PBEsol+U predicts that barium strontium hafnium oxide (Ba<sub>2</sub>SrHf<sub>3</sub>O<sub>9</sub>) (Cmmm) has a V/N of 14.1 Å3/atom.
r²SCAN gives MgGeSn<sub>2</sub>O<sub>6</sub> (R3) a m<sub>e</sub>* of 0.75 m_e.
SevenNet-l3i5 (machine-learned potential) predicts that rutile hafnium oxide(001) (8.0 Å film) has a surface energy per unit area of 1.91 J/m2.
DFT-LDA predicts that a 2D slab of silver nitrite (Imm2) (1 layer) has a cleavage energy of 0.79 J/m2.
GFN1-xTB (tight binding) gives a neutral vacancy on the silicon sublattice (site 1 of 5) in Si<sub>5</sub>C (P-6m2) (36-atom cell) a mean density of states in a window of roughly ±0.4 eV centred on E<sub>F</sub> of 0.371 states/eV per atom.
r²SCAN gives hexagonal close-packed palladium a V/N of 15.0 Å3/atom. Experiment gives Pd (Fm-3m) a volume of 14.71 Å³/atom (diffraction).
GGA-PBE gives Pd5AlI2 (I4/mmm) a mean density of states in a window of roughly ±0.2 eV centred on E<sub>F</sub> of 0.399 states/eV per atom.
PET-OMat-S+D3(BJ) (machine-learned potential) predicts that ordered GaSb<sub>0.4</sub>P<sub>0.4</sub>As<sub>0.2</sub> (P1) has a longitudinal wave velocity of the polycrystalline aggregate of 4.755 km/s, a speed of sound (shear waves, polycrystal) of 2.761 km/s and a Debye temperature from elastic wave velocities of 316.9 K.
GGA-PBEsol gives the (100) surface of hafnium nickel silicide (HfNiSi<sub>2</sub>) (Pmn2<sub>1</sub>) (7.7 Å film) a mean NN distance of 2.408 Å, a separation of the film's two opposite outermost atomic planes of 6.036 Å and a shortest interatomic distance of 2.282 Å.
PET-OMat-S (machine-learned potential) gives a neutral gallium-on-antimony antisite defect (site 1 of 5) in ordered Ga<sub>0.6</sub>In<sub>0.4</sub>Sb (R3m) (30-atom cell, from the pure elements) a ΔE<sub>f</sub> of 1.00 eV.
GGA-PBEsol gives intermetallic RuAg<sub>2</sub>(111) (Fm-3m) (14.4 Å film) a magnetic moment per atom of 0.66 μB/atom.
PET-OMat-S (machine-learned potential) predicts that intermetallic FePt<sub>2</sub>Ni<sub>3</sub> (P4/mmm) has a G<sub>H</sub> of 74.81 GPa, a Hill Young's modulus E<sub>H</sub> of 199.9 GPa, an elastic tensor component C<sub>11</sub> of 323.6 GPa, an elastic tensor component C<sub>12</sub> of 124.8 GPa, an elastic tensor component C<sub>13</sub> of 174.2 GPa and an elastic tensor component C<sub>33</sub> of 238.7 GPa.
HSE06+D3(BJ) predicts that the (11-20) surface of TlAlPAs (P3m1) (10.3 Å film) has an electron affinity (EA) of 4.11 eV.
GGA-PBE gives a (110)-oriented film of cesium hexabromoplatinate (about 8 Å thick (on the ordered crystal's own axes), with Cl for the outermost Br) an ionization potential of 6.39 eV.
GGA-PBE predicts that Sn3Si15Ge16Sb2 (Cm) (middle pair) has a defect–defect interaction energy (negative if attractive) of 0.021 eV.
RPBE predicts that zirconium carbide (Zr<sub>3</sub>C<sub>2</sub>) (R-3c) has a mean density of states in a window of roughly ±0.4 eV centred on E<sub>F</sub> of 0.603 states/eV per atom.